Computed values

With vdW-DF-cx, we obtain for δ-TiCu (P4/mmm) a calculated band gap of 0.00 eV.
With HSE03, we obtain for SrAg2AlSe4 (I222) a calculated band gap of 0.00 eV.
Calculations on YFeF6 (C2/m) with HISS yield a calculated band gap of 6.36 eV.
With HSE06, we obtain for the (0 1 0) Sr6N2OF3 surface (C2/m) (5.6 Å film) a calculated band gap of 0.00 eV.
Calculations on the (1 1 0) AuCu4 surface (I4/mmm) (7.7 Å film) with PBEsol yield a calculated band gap of 0.00 eV.
Calculations on the (1 0 1) Ta5Rh4Pd surface (P4/mmm) (5.6 Å film) with r2SCAN+SOC yield a calculated band gap of 0.00 eV.
With LDA, we obtain for the (11-20) Ir2CoAl surface (P3m1) (5.4 Å film) a calculated band gap of 0.00 eV.
Calculations on the (1 0 0) CaRh2GaGe surface (P4/nmm) (6.2 Å film) with PBEsol yield a calculated band gap of 0.00 eV.
With r2SCAN+SOC, we obtain for HfTiAg10 (I4/mmm) a calculated band gap of 0.00 eV.
With HSE06, we obtain for Ca3Bi2Sb (P6_3/mcm) a calculated band gap of 0.00 eV.
With HSE06, we obtain for Ce2N2Se (P-3m1) a calculated band gap of 1.96 eV.
With HSE06, we obtain for the (010) surface of GaAl2PSb2 (Cm) (6.3 Å film) a calculated band gap of 0.69 eV.
With HSE06, we obtain for the (1 0 0) Cs2CdAsH surface (P2_1/m) (14.5 Å film) a calculated band gap of 1.64 eV.
Calculations on the (001) surface of K2TlBr3 (Immm) (13.9 Å film) with HSE12 yield a calculated band gap of 4.61 eV.
With PBEsol, we obtain for the (1 0 0) Y2Au2Bi surface (P4/mbm) (3.9 Å film) a calculated band gap of 0.00 eV.
With TASK, we obtain for a film, in (110) orientation, of RaTe (about 13 Å thick) a calculated band gap of 2.81 eV.
With LDA, we obtain for a film, in (100) orientation, of SrZn2Al2 (about 8 Å thick (on the ordered crystal's own axes), with In for the outermost Al) a calculated band gap of 0.00 eV.
With HSE06, we obtain for the (0001) Fe2Ni7 surface (P-31m) (6.0 Å film) a calculated band gap of 0.00 eV.
Calculations on CaCo2N2 (I4/mcm) with HSEsol yield a calculated band gap of 0.00 eV.
In experiments on CoBr2 (P-3m1), the band gap is 3.0 eV (film, 1 layer, scanning tunnelling spectroscopy). With LDA+U, we obtain for CdI2-type CoBr2 a calculated band gap of 1.87 eV.
With r²SCAN, we obtain for a 2D sheet of TiCo2Se3 (P2_1/m) (2 layers) a calculated band gap of 0.00 eV.
With HSE06, we obtain for the (1 1 0) TaRuAu surface (I4mm) (7.0 Å film) a calculated band gap of 0.00 eV.
Calculations on SnSi3 (Cm) with r²SCAN yield a calculated band gap of 0.33 eV.
Calculations on the (001) surface of NbIr2 (I41/amd) (6.0 Å film) with PBEsol yield a calculated band gap of 0.00 eV.